compound; space group; theory; average volume per atom [Å³ per atom]; experimental value
monoclinic Ca7V3N9; P21/m, no. 11; r2SCAN; 14.1; -
orthorhombic Zr4InC2; Cmcm, no. 63; r2SCAN; 17.4; -
tetragonal Sc6CoNi2; I4/mcm, no. 140; r2SCAN; 18.9; -
LaHfF7; P21; r2SCAN; 17.3; -
fergusonite LuNbO4; C2/c; HSE06; 11.9; -
trigonal Bi8SnGe7Se20; P3m1, no. 156; LDA; 24.7; -
orthorhombic Sc2NiAs; Amm2, no. 38; r²SCAN+rVV10; 17.5; -
orthorhombic ZrAsTe; Immm, no. 71; r²SCAN+rVV10; 23.8; -
triclinic Cu19Sn16; P1, no. 1; r²SCAN+rVV10; 17.5; -
orthorhombic LaMg3Mn2O8; Amm2, no. 38; r2SCAN; 11.3; -
tetragonal SrPd4Si4; I4/m, no. 87; r2SCAN; 17.8; -
L10 PdZn; -; r²SCAN+rVV10; 13.7; volume = 14.06 Å³/atom (diffraction)
monoclinic Y2O3; C2/m, no. 12; HSE06; 13.7; Y2O3 (Ia-3): volume = 14.81 Å³/atom (diffraction)
monoclinic Sr3Ga2As4; C2/c, no. 15; LDA; 25.4; -
orthorhombic LiIn(CN2)2; Pbcn, no. 60; HSE06; 12.0; -
monoclinic InGaTe3; Cc, no. 9; HSE06; 34.7; -